DFT results

At the v2-sregTM level, BiNa2S2ScSe2 (P2/m) (+1.5% biaxial strain in the (001) plane) shows a theoretical smallest valence-to-conduction band gap at the same k-point of 2.046 eV.

At the GGA-PBEsol level, Ag2BaGe2 (I4/mmm) (+1.6% uniaxial strain along [100]) shows a volume per atom of 22.3 A^3/atom. In the lab, unstrained Ag2BaGe2 (I4/mmm) shows a volume of 22.42 Å³/atom (diffraction).

According to DFT-LDA, IrCo2Ni2Si10 (R3m) has a volume per atom of 13.0 A^3/atom.

According to HSE, Cs4CdZnGe2 (C2/m) has a theoretical band gap of 0.82 eV.

At the r2SCAN+rVV10 level, V2Se5 (Pmmn) shows a theoretical band gap of 0.34 eV.

According to r²SCAN, orthorhombic Ag3Sn has a volume per atom of 18.8 A^3/atom. Experiment gives Ag3Sn (Pmmn) a volume of 18.49 Å³/atom (diffraction).

At the GGA-PBEsol level, C3Si2Sn7 (P3m1) (at 2 GPa) shows a DOS near E_F (about ±0.4 eV) of 0.387 states/eV per atom.

At the rSCAN level, NbSi (Amm2) shows a DOS near E_F (about ±0.4 eV) of 0.445 states/eV per atom.